Ag4LaBa3 (P4/mmm) by PBEsol => stiffness matrix element C33 49.17 GPa, stiffness matrix element C44 14.55 GPa, Voigt-Reuss-Hill Poisson ratio ν_VRH 0.310, aggregate compressional wave velocity VP 2.772 km s⁻¹, transverse sound velocity vt of the polycrystalline aggregate 1.455 km s⁻¹, Debye temperature (elastic) 155.0 K
In2SSe2 (I41md) by sX-LDA => calculated largest spacing between adjacent energy levels near the Fermi level 1.944 eV, calculated occupied-unoccupied gap 1.944 eV
BiRh6Mg5 (C2/m), Mg_Rh (q = 0) center (8-fold site), cell size N_atoms = 36 by PBEsol => electronic DOS in a window of about ±0.4 eV centered on the Fermi energy 0.297 states/eV per atom
WTa2(001) surface (Cmcm), 9.2 Å thick layer by HSE06 => electron work function 5.0 eV
CoCu2Al, (11-20) film, about 8 Å thick by r2SCAN => electronic DOS in a window of about ±0.2 eV centered on the Fermi energy 0.464 states/eV per atom, DOS spin polarization near EF -22.93 %, largest atomic spin magnetic moment 1.836 μB
Zn4Ag2Ba3 (C2/m) by PET-OMAD-S (machine-learned potential) => formation energy per atom -0.2 eV atom⁻¹
Ni3Pd3Fe2 (Pmmm), Ni_Pd (q = 0) center (next to 4 Fe, 6 Ni and 2 Pd), 32-atom supercell, referenced to the pure elements by r2SCAN => defect formation energy 0.1 eV
scheelite-type VYO4 by vdW-DF3-opt2 => volume 12 Å^3/atom [observed: VYO4 (I41/amd): volume = 13.28 Å³/atom (diffraction)]
B2 FeCo, Bi_Fe center, on 1 of 16 sublattice sites by SevenNet-l3i5 (machine-learned potential) => substitution energy 0.9 eV
Ti3CuZn2 (P4/mmm), neutral Ti vacancy (next to 4 Cu, 4 Ti and 4 Zn), 24-atom cell by PBEsol => electronic DOS in a window of about ±0.4 eV centered on the Fermi energy 1.154 states/eV per atom
2H-MoS2 (P63/mmc) by r2SCAN+rVV10 => calculated largest spacing between adjacent energy levels near the Fermi level 1.014 eV, calculated occupied-unoccupied gap 1.014 eV
SnPd14Ti (P4/mmm), V_Pd (q = 0) center (site 2 of 5), cell size N_atoms = 32 by r2SCAN => electronic DOS in a window of about ±0.4 eV centered on the Fermi energy 0.958 states/eV per atom